{"formula": "Gd2(CN2)NBr", "sg": "Cmmm, no. 65", "xc": "DFT-r2SCAN", "remark": "the magnetic order is undecided", "largest atom-resolved magnetic moment [μB]": 6.85, "J_s [T]": 0.00, "energy advantage of parallel spin alignment over the best alternative arrangement [meV per magnetic atom]": -4}
{"formula": "Ca2AgO3", "sg": "C2/m, no. 12", "xc": "DFT-r2SCAN", "largest atom-resolved magnetic moment [μB]": 0.18, "J_s [T]": 0.00, "energy advantage of parallel spin alignment over the best alternative arrangement [meV per magnetic atom]": -10}
{"formula": "PbAu3O6", "sg": "C2/m, no. 12", "xc": "DFT-r2SCAN", "remark": "the magnetic order is undecided", "largest atom-resolved magnetic moment [μB]": 0.10, "J_s [T]": 0.06, "energy advantage of parallel spin alignment over the best alternative arrangement [meV per magnetic atom]": 2}
{"formula": "Zr9TiIn2", "sg": "Pmmm", "xc": "DFT-r2SCAN", "largest atom-resolved magnetic moment [μB]": 1.43, "J_s [T]": 0.00, "absolute DOS spin polarization at E_F [%]": 0.00, "energy advantage of parallel spin alignment over the best alternative arrangement [meV per magnetic atom]": -51}
{"formula": "V2F7", "sg": "Imma, no. 74", "xc": "DFT-r2SCAN", "largest atom-resolved magnetic moment [μB]": 1.51, "J_s [T]": 0.18, "energy advantage of parallel spin alignment over the best alternative arrangement [meV per magnetic atom]": -21}
{"formula": "MgV4Ru5", "sg": "P4/mmm, no. 123", "xc": "DFT-r2SCAN", "remark": "the magnetic order is undecided", "largest atom-resolved magnetic moment [μB]": 0.59, "J_s [T]": 0.12, "absolute DOS spin polarization at E_F [%]": 57, "energy advantage of parallel spin alignment over the best alternative arrangement [meV per magnetic atom]": 0.0}
{"formula": "Ba2YbTaO6", "sg": "Fm-3m", "xc": "DFT-r2SCAN", "remark": "the magnetic order is undecided", "largest atom-resolved magnetic moment [μB]": 0.94, "J_s [T]": 0.08, "energy advantage of parallel spin alignment over the best alternative arrangement [meV per magnetic atom]": 0.0}
{"formula": "Sc4GeTe4", "sg": "I4/m, no. 87", "xc": "DFT-r2SCAN", "remark": "the magnetic order is undecided", "largest atom-resolved magnetic moment [μB]": 0.08, "J_s [T]": 0.01, "absolute DOS spin polarization at E_F [%]": 46}
{"formula": "LaCoSb2", "sg": "P4/nmm, no. 129", "xc": "DFT-r2SCAN", "largest atom-resolved magnetic moment [μB]": 1.46, "J_s [T]": 0.00, "absolute DOS spin polarization at E_F [%]": 0.00, "energy advantage of parallel spin alignment over the best alternative arrangement [meV per magnetic atom]": -23}
{"formula": "Bi3RuO7", "sg": "C2221", "xc": "DFT-r2SCAN", "largest atom-resolved magnetic moment [μB]": 1.32, "J_s [T]": 0.00, "energy advantage of parallel spin alignment over the best alternative arrangement [meV per magnetic atom]": -164}
{"formula": "L12 Ni3In", "xc": "DFT-r2SCAN", "largest atom-resolved magnetic moment [μB]": 0.36, "J_s [T]": 0.21, "absolute DOS spin polarization at E_F [%]": 65, "energy advantage of parallel spin alignment over the best alternative arrangement [meV per magnetic atom]": 25}
{"formula": "Y2Mn2Ni15", "sg": "R-3m, no. 166", "xc": "DFT-r2SCAN", "largest atom-resolved magnetic moment [μB]": 3.66, "J_s [T]": 0.73, "absolute DOS spin polarization at E_F [%]": 64, "energy advantage of parallel spin alignment over the best alternative arrangement [meV per magnetic atom]": 8}
{"formula": "L10 MnIr", "sg": "P4/mmm, no. 123", "xc": "DFT-r2SCAN", "largest atom-resolved magnetic moment [μB]": 3.42, "J_s [T]": 0.00, "absolute DOS spin polarization at E_F [%]": 0.00, "energy advantage of parallel spin alignment over the best alternative arrangement [meV per magnetic atom]": -185}
{"formula": "Gd2Cu2As3O", "sg": "P2_1/m, no. 11", "xc": "DFT-r2SCAN", "remark": "the magnetic order is undecided", "largest atom-resolved magnetic moment [μB]": 7.04, "J_s [T]": 0.00, "absolute DOS spin polarization at E_F [%]": 0.00, "energy advantage of parallel spin alignment over the best alternative arrangement [meV per magnetic atom]": -4}
{"formula": "Nb2Fe3Ga", "sg": "P6_3/mmc, no. 194", "xc": "DFT-r2SCAN", "largest atom-resolved magnetic moment [μB]": 2.40, "J_s [T]": 0.00, "absolute DOS spin polarization at E_F [%]": 0.00, "energy advantage of parallel spin alignment over the best alternative arrangement [meV per magnetic atom]": -34}
{"formula": "gaspéite (nickel carbonate)", "xc": "B3LYP", "largest atom-resolved magnetic moment [μB]": 1.72, "J_s [T]": 0.00, "energy advantage of parallel spin alignment over the best alternative arrangement [meV per magnetic atom]": -5, "expt.": "ordered moment = 1.9 μB (for Ni, at 4.5 K, by neutron diffraction, on a powder)"}
{"formula": "Ni2InNbO6", "sg": "R3", "xc": "r2SCAN+U", "largest atom-resolved magnetic moment [μB]": 1.68, "J_s [T]": 0.00, "energy advantage of parallel spin alignment over the best alternative arrangement [meV per magnetic atom]": -18}
{"formula": "Fe2MoAl", "sg": "Fm-3m, no. 225", "xc": "DFT-r2SCAN", "largest atom-resolved magnetic moment [μB]": 2.23, "J_s [T]": 0.00, "absolute DOS spin polarization at E_F [%]": 0.00, "energy advantage of parallel spin alignment over the best alternative arrangement [meV per magnetic atom]": -260}
{"formula": "spinel LiTi2O4", "xc": "DFT-r2SCAN", "remark": "the magnetic order is undecided", "largest atom-resolved magnetic moment [μB]": 0.20, "J_s [T]": 0.09, "absolute DOS spin polarization at E_F [%]": 23, "energy advantage of parallel spin alignment over the best alternative arrangement [meV per magnetic atom]": 4}
{"formula": "Ba2MnTe3", "sg": "Pnma, no. 62", "xc": "DFT-r2SCAN", "largest atom-resolved magnetic moment [μB]": 4.32, "J_s [T]": 0.00, "energy advantage of parallel spin alignment over the best alternative arrangement [meV per magnetic atom]": -31}
{"formula": "Mg2Co2In", "sg": "P4/mbm, no. 127", "xc": "DFT-r2SCAN", "largest atom-resolved magnetic moment [μB]": 1.51, "J_s [T]": 0.00}
{"formula": "HoCrTeO6", "sg": "P-31c, no. 163", "xc": "r2SCAN+U+rVV10", "remark": "4f moments left out", "largest atom-resolved magnetic moment [μB]": 2.42, "J_s [T]": 0.00, "energy advantage of parallel spin alignment over the best alternative arrangement [meV per magnetic atom]": -6}
{"formula": "AgFeV2O7", "sg": "P-1, no. 2", "xc": "r2SCAN+U", "largest atom-resolved magnetic moment [μB]": 3.98, "J_s [T]": 0.00, "energy advantage of parallel spin alignment over the best alternative arrangement [meV per magnetic atom]": -4}
{"formula": "YMn4Al8", "sg": "I4/mmm, no. 139", "xc": "DFT-r2SCAN", "largest atom-resolved magnetic moment [μB]": 2.74, "J_s [T]": 0.00, "absolute DOS spin polarization at E_F [%]": 0.00, "energy advantage of parallel spin alignment over the best alternative arrangement [meV per magnetic atom]": -20}
{"formula": "Co2GaAl", "sg": "P4/mmm, no. 123", "xc": "DFT-r2SCAN", "largest atom-resolved magnetic moment [μB]": 0.64, "J_s [T]": 0.00, "absolute DOS spin polarization at E_F [%]": 0.00, "energy advantage of parallel spin alignment over the best alternative arrangement [meV per magnetic atom]": -34}
{"formula": "In2VO5", "sg": "Pna21", "xc": "r2SCAN+U", "remark": "the magnetic order is undecided", "largest atom-resolved magnetic moment [μB]": 0.75, "J_s [T]": 0.12, "energy advantage of parallel spin alignment over the best alternative arrangement [meV per magnetic atom]": 1}
{"formula": "Tm2Fe17C3", "sg": "R-3m", "xc": "DFT-r2SCAN", "remark": "4f moments left out", "largest atom-resolved magnetic moment [μB]": 3.00, "J_s [T]": 1.80, "absolute DOS spin polarization at E_F [%]": 39, "energy advantage of parallel spin alignment over the best alternative arrangement [meV per magnetic atom]": 141}
{"formula": "Dy2Co5B4", "sg": "Fmmm", "xc": "DFT-r2SCAN", "remark": "4f moments left out", "largest atom-resolved magnetic moment [μB]": 0.49, "J_s [T]": 0.04, "absolute DOS spin polarization at E_F [%]": 38, "energy advantage of parallel spin alignment over the best alternative arrangement [meV per magnetic atom]": 16}
{"formula": "vanadium dioxide(M1)", "sg": "P2_1/c, no. 14", "xc": "DFT-r2SCAN", "largest atom-resolved magnetic moment [μB]": 0.86, "J_s [T]": 0.40, "absolute DOS spin polarization at E_F [%]": 100}
{"formula": "Ti6PdIn", "sg": "Pm-3, no. 200", "xc": "DFT-r2SCAN", "largest atom-resolved magnetic moment [μB]": 0.37, "J_s [T]": 0.00, "absolute DOS spin polarization at E_F [%]": 0.00, "energy advantage of parallel spin alignment over the best alternative arrangement [meV per magnetic atom]": -6}
{"formula": "La2Rh", "sg": "R-3m, no. 166", "xc": "DFT-r2SCAN", "remark": "the magnetic order is undecided", "largest atom-resolved magnetic moment [μB]": 0.04, "J_s [T]": 0.05, "absolute DOS spin polarization at E_F [%]": 2}
{"formula": "Ba3InN", "sg": "P4/mbm, no. 127", "xc": "DFT-r2SCAN", "largest atom-resolved magnetic moment [μB]": 0.62, "J_s [T]": 0.00, "absolute DOS spin polarization at E_F [%]": 0.00, "energy advantage of parallel spin alignment over the best alternative arrangement [meV per magnetic atom]": -26}